First-principles data

Mo2Pt2Cu (I4mm) | r²SCAN | density of states within about 0.2 eV of the Fermi energy 0.527 states/eV per atom
Si5C3Ge2 (Imm2) | GGA-PBEsol | density of states within about 0.2 eV of the Fermi energy 0.164 states/eV per atom
CuGeO2 (P4mm), external pressure of 1 GPa | rev-vdW-DF2 | density of states within about 0.2 eV of the Fermi energy 0.306 states/eV per atom
TiCrC2 (R-3m) | LDA | density of states within about 0.2 eV of the Fermi energy 0.482 states/eV per atom | average Fermi velocity 2.871 10⁵ m/s
cerium hexaboride (Pm-3m), -0.5% strain applied along the [111] axis | PBEsol+D3(BJ) (remark: doubtful) | density of states within about 0.2 eV of the Fermi energy 0.684 states/eV per atom | electron spin polarization in an energy window around EF 58.08 %
Mo3FeN4 (P2/m) | LAK | density of states within about 0.2 eV of the Fermi energy 0.481 states/eV per atom | electron spin polarization in an energy window around EF -8.74 % | maximum local spin moment 3.425 Bohr magnetons
TaSTe (R3m) | SCAN | density of states within about 0.2 eV of the Fermi energy 0.936 states/eV per atom | average Fermi velocity 2.185 10⁵ m/s
ZrPtSi2 (Pmma) | r²SCAN | density of states within about 0.2 eV of the Fermi energy 0.474 states/eV per atom
PbSi2C2Sn (P3m1) | GGA-PBE | density of states within about 0.2 eV of the Fermi energy 0.315 states/eV per atom
FeTaP2I2 (P-6m2) | vdW-DF-cx | density of states within about 0.2 eV of the Fermi energy 0.620 states/eV per atom | electron spin polarization in an energy window around EF -30.88 % | maximum local spin moment 1.218 Bohr magnetons
Pb3C2Ge (I-4m2) | r²SCAN | density of states within about 0.2 eV of the Fermi energy 0.275 states/eV per atom
B27 titanium monosilicide, external pressure of 10 GPa | MS2 | density of states within about 0.2 eV of the Fermi energy 0.252 states/eV per atom
hexagonal dicobalt germanide, external pressure of 20 GPa | GGA-PBEsol | density of states within about 0.2 eV of the Fermi energy 0.948 states/eV per atom
MnFe2NiB2 (Fmm2), +1.8% [100]/[010] shear strain | GGA-PBEsol | density of states within about 0.2 eV of the Fermi energy 0.633 states/eV per atom | electron spin polarization in an energy window around EF 9.51 % | maximum local spin moment 1.931 Bohr magnetons | E_strained − E_unstrained 1.345 meV/atom | shear stress τ 2.753 GPa
Sc2GaP3 (P-6m2) | GGA-PBEsol | density of states within about 0.2 eV of the Fermi energy 0.237 states/eV per atom
face-centered cubic copper | optB86b-vdW | density of states within about 0.2 eV of the Fermi energy 0.298 states/eV per atom | average Fermi velocity 11.05 10⁵ m/s | Voigt–Reuss–Hill shear modulus 53.02 GPa | Hill-averaged Young's modulus 142.2 GPa | stiffness matrix element C11 185.0 GPa | stiffness matrix element C12 130.4 GPa; vs experiment: shear modulus = 48 GPa (fcc), Young's modulus = 117 GPa (bulk material), C11 = 168.4 GPa (cubic, single crystal, 298 K), C12 = 121.4 GPa (single crystal, 300 K)
YVCoAu (Amm2), external pressure of 10 GPa | GGA-PBE | density of states within about 0.2 eV of the Fermi energy 0.713 states/eV per atom | average Fermi velocity 2.180 10⁵ m/s
GeCdSeTe (P-6m2), at the lattice parameters of GeZnSeTe | r2SCAN+rVV10 | density of states within about 0.2 eV of the Fermi energy 0.513 states/eV per atom
HfZr2Ti2N5 (R-3m), +2% strain applied along the [0001] axis | GGA-PBE | density of states within about 0.2 eV of the Fermi energy 0.362 states/eV per atom
NbMoS3 (P21/m), +2.25% [001]/[010] shear strain | GGA-PBE | density of states within about 0.2 eV of the Fermi energy 0.362 states/eV per atom | E_strained − E_unstrained 1.583 meV/atom | shear stress τ 1.303 GPa
BaFe2P2Br2 (C2/m) | PBEsol+U (remark: doubtful) | density of states within about 0.2 eV of the Fermi energy 0.431 states/eV per atom | electron spin polarization in an energy window around EF 27.46 %
In2PBi (R3m) | GGA-PBEsol | density of states within about 0.2 eV of the Fermi energy 0.167 states/eV per atom | average Fermi velocity 3.939 10⁵ m/s
tetragonal iron monotelluride (P4/nmm) | LDA | density of states within about 0.2 eV of the Fermi energy 1.094 states/eV per atom | average Fermi velocity 2.403 10⁵ m/s | electron spin polarization in an energy window around EF -44.11 % | maximum local spin moment 1.381 Bohr magnetons; vs experiment: ordered moment = 2 μB (for Fe, approximate, slightly off-stoichiometric)
ThRh2 (P63/mmc), at 3 GPa | r²SCAN | density of states within about 0.2 eV of the Fermi energy 0.246 states/eV per atom